Computed values

## Ga4SbP3 in Amm2
DD-r2SCANH with spin-orbit coupling results
theoretical band gap: 0.85 eV

## Ag3CuIn4Te8 in P-4
r2SCAN+rVV10 results
bulk modulus: 46 GPa

## Zr2CuSb3 in P-4m2
r2SCAN, quasi-harmonic to first order results
mean linear thermal expansion at 300 K by r2SCAN: 11.4 10⁻⁶/K
mean linear thermal expansion from 300 to 1000 K by r2SCAN: 11.6 10⁻⁶/K
mean Grüneisen parameter at 300 K by r2SCAN: 1.80
thermal pressure coefficient at 300 K by r2SCAN: 3.28 MPa/K

## C15 ZrFe2 in Fd-3m
r2SCAN results
volume: 14.9 Å³/atom
experiment: volume = 14.83 Å³/atom (diffraction)

## alpha-gallium germanium telluride
HSE06 results
theoretical least direct gap: 0.91 eV
theoretical band gap with spin-orbit coupling: 0.82 eV

## In2SnSe4 in C2/m
rev-vdW-DF2 results
density: 5.73 g/cm³
energy above competing phases: 28 meV/atom
states at Fermi level: 0.10 per eV per atom

## BaAu4Al4 in I4/m
r2SCAN results
density: 9.03 g/cm³
energy above competing phases: 0 meV/atom
cohesive energy: 3.98 eV/atom
states at Fermi level: 0.18 per eV per atom

## ScSeS in Cmcm
r2SCAN+rVV10 results
volume: 21.8 Å³/atom

## Zr3Ag4Zn2 in Cccm, temperature: 300
PET-OMAD, anharmonic (SCPH), static frequency at 300 K, on a structure that the potential relaxed and DFT didn't results
static frequency of the lowest optical mode at Γ at 300 K by SCPH in a learned potential: 63 cm⁻¹

## Mg2Si2As3P in C2
r2SCAN results
density: 3.29 g/cm³
energy above competing phases: 2 meV/atom
cohesive energy: 3.54 eV/atom

## Ag2ZnSiS4 in I-4, temperature: 300
Boltzmann equation in PET-MAD, on a structure that the potential relaxed and DFT didn't results
mean lattice thermal conductivity at 300 K by the Boltzmann equation in a learned potential: 0.587 W/(m K)
lattice thermal conductivity in its best direction at 300 K by the Boltzmann equation in a learned potential: 0.62 W/(m K)
lattice thermal conductivity in its worst direction at 300 K by the Boltzmann equation in a learned potential: 0.52 W/(m K)
ratio of the best direction's lattice thermal conductivity to the worst's at 300 K by the Boltzmann equation in a learned potential: 1.20
mean lattice thermal conductivity with one isotope of each element at 300 K by the Boltzmann equation in a learned potential: 0.60 W/(m K)
mean width of the phonons, as a share of their frequency, at 300 K by the Boltzmann equation in a learned potential: 5.39 %

## Nb3S2 in I4/mmm
G₀W₀@r2SCAN results
lifetime of electrons at 2 eV by G0W0: 5.1 fs
inelastic mean free path of electrons at 2 eV by G0W0: 2.2 nm
inelastic mean free path of electrons at 5 eV by G0W0: 0.6 nm
lifetime of holes at 2 eV by G0W0: 7.5 fs
inelastic mean free path of holes at 2 eV by G0W0: 2.56 nm

## Au4Cd9 in I4/mmm
r2SCAN results
formation energy: -0.19 eV/atom

## ScAsS in Pnma
r2SCAN results
theoretical band gap: 0.19 eV

## YNi7O12 in Im-3
r2SCAN, with independent particles results
film's extinction coefficient k at 193 nm: 0.89
film's refractive index n at 193 nm: 1.42

## MgHgS2 in P-4m2, temperature: 300
PBEsol results
lattice thermal conductivity along c at 300 K by the Boltzmann equation in PBEsol: 1.60 W/(m K)